First-principles data

| compound | space group | observed | functional | formation energy per atom [eV/atom] |
|---|---|---|---|---|
| sapphire (aluminum(III) oxide) | - | formation enthalpy -1675.7 kJ/mol, or -3.4735 eV/atom (corundum, 298 K, internally consistent dataset, optimised value) | HSE06 | -3.15 |
| filled skutterudite Ru4CeP12 | - | - | r2SCAN | -0.77 |
| lanthanum tetraboride | P4/mbm, #127 | - | r²SCANh | -0.64 |
| CsCl-type caesium auride | Pm-3m, #221 | - | revPBE | -0.38 |
| Al3Na5F14 | P4/mnc, #128 | formation enthalpy -7581.4 kJ/mol, or -3.5716 eV/atom (chiolite, single crystal, 298.15 K, solid-electrolyte emf) | LDA | -3.47 |
| Heusler Ni2NbGa | Fm-3m | - | r²SCAN0 | -0.33 |
| B2 ruthenium monoaluminide | Pm-3m, #221 | formation enthalpy -124 kJ/mol, or -0.643 eV per atom (give or take 0.017, by direct synthesis calorimetry) | OFR2 | -0.63 |
| Nb2CAs MAX phase | - | - | HSE06+D3 | -0.86 |